Calculations on AlAsSeZn in R3m with r2SCAN meta-GGA yield a net magnetic moment μ of 0.0 Bohr magnetons per atom. With Slack's formula on r2SCAN's elastic constants, we obtain for antifluorite K$_2$O a lattice thermal conductivity estimated with the Slack equation at room temperature of 3.3 W/m-K. Calculations on Co$_4$LuY in P-3m1 with r2SCAN meta-GGA yield a net magnetic moment μ of 0.8 Bohr magnetons per atom. When As2O3 (P21/c) is measured, the volume is 15.30 Å³/atom (diffraction). Calculations on As$_2$O$_3$ in R3c with r2SCAN meta-GGA yield an average volume per atom of 15 A^3/atom.